Calculated properties

Q: What does PET-OMat-S (machine-learned potential) give for Ba2Pd6GaAs (R-3m)?
A: The atomic volume is 23 Å³/atom.

Q: What does r2SCAN+SOC give for monoclinic La4Al3In (C2/m, No. 12)?
A: The atomic volume is 27 Å³/atom.

Task: estimate the MACE-MPA-0 (machine-learned potential) result for wurtzite CdTe.
Answer: atomic volume 37 Å³/atom
As measured, CdTe (F-43m) has a volume of 34.01 Å³/atom (diffraction).

Q: What does GFN1-xTB (tight binding) give for orthorhombic Ga2GeO5 (Pnnm, No. 58) (at 5 GPa) (remark: doubtful: it relaxed to a cell whose proportions differ from the given one's by over 8%)?
A: The atomic volume is 13 Å³/atom.

Q: What does GGA-PBEsol give for cubic CdO (F-43m, No. 216)?
A: The atomic volume is 16 Å³/atom.
In experiments on CdO (Fm-3m), the volume is 12.95 Å³/atom (diffraction).

Q: What does MACE-MPA-0 (machine-learned potential) give for monoclinic BaAgNiAl5 (C2/m, No. 12)?
A: The atomic volume is 20 Å³/atom.

Task: estimate the GGA-PBEsol result for monoclinic MnPd4Pt (C2/m, No. 12) ((001)-plane biaxial strain: +3%).
Answer: atomic volume 15 Å³/atom

Task: estimate the GGA-PBEsol result for cubic TaIrGe (P-43m, No. 215).
Answer: atomic volume 18 Å³/atom

Q: What does r²SCAN give for orthorhombic Ag2Zn5Al (Pbam, No. 55) ((010)-plane biaxial strain: +3%)?
A: The atomic volume is 16 Å³/atom.

Task: estimate the r2SCAN+D3(BJ) result for trigonal HfSn3S6Se2 (P3m1, No. 156) ((10-10)-plane biaxial strain: +1.5%).
Answer: atomic volume 24 Å³/atom

Task: estimate the PET-OMat-S (machine-learned potential) result for triclinic Ag2B2SSe3 (P1, No. 1) (P1-ordered, unlike-pair fraction 42%).
Answer: atomic volume 19 Å³/atom

Q: What does GGA-PBEsol give for CsCl-type HfIr?
A: The atomic volume is 17 Å³/atom.

Q: What does MACE-MPA-0 (machine-learned potential) give for tetragonal Sc5Ag4Li (P4/mmm, No. 123)?
A: The atomic volume is 20 Å³/atom.

Q: What does SCAN give for orthorhombic BiSbO4 (Cmmm, No. 65)?
A: The atomic volume is 14 Å³/atom.
As measured, BiSbO4 (C2/c) has a volume of 12.86 Å³/atom (293 K, diffraction).

Task: estimate the GGA-PBEsol result for MnFe5PtCo (Amm2).
Answer: atomic volume 12 Å³/atom

Q: What does r²SCAN give for tetragonal NiAu3In (I4mm, No. 107) ((100)-plane biaxial strain: +2%)?
A: The atomic volume is 17 Å³/atom.

Task: estimate the r²SCAN result for In3GaAs4 (Amm2) (+1.5% biaxial strain in the (001) plane).
Answer: atomic volume 29 Å³/atom

Q: What does r²SCAN give for trigonal ZnSbP (P3m1, No. 156)?
A: The atomic volume is 20 Å³/atom.

Task: estimate the EAM (force field) result for tetragonal Fe9Co2Pt (P4/mmm, No. 123).
Answer: atomic volume 12 Å³/atom

Q: What does PET-OMAD-S+D3(BJ) (machine-learned potential) give for tetragonal Bi3S3O2 (I4/mmm, No. 139) (at 2 GPa)?
A: The atomic volume is 19 Å³/atom.
In the lab, Bi3S3O2 (I4/mmm) at ambient pressure shows a volume of 20.31 Å³/atom (diffraction).

Task: estimate the PET-MAD-S 1.6 (machine-learned potential) result for monoclinic Sc4GeSe3 (P2/c, No. 13) ((001)-plane biaxial strain: -1%).
Answer: atomic volume 20 Å³/atom

Q: What does r²SCAN give for hexagonal Sr3MnN3 (P63/m, No. 176) (ferromagnetic (0001) sheets with alternating magnetization)?
A: The atomic volume is 19 Å³/atom.

Q: What does HSE06 give for cubic Cs2AuIrCl6 (Fm-3m, No. 225)?
A: The atomic volume is 27 Å³/atom.

Q: What does LDA+U give for Ti4AlN3 (P63/mmc) (+3% biaxial strain in the (10-10) plane)?
A: The atomic volume is 11 Å³/atom.
In the lab, unstrained Ti4AlN3 (P63/mmc) shows a volume of 11.33 Å³/atom (diffraction).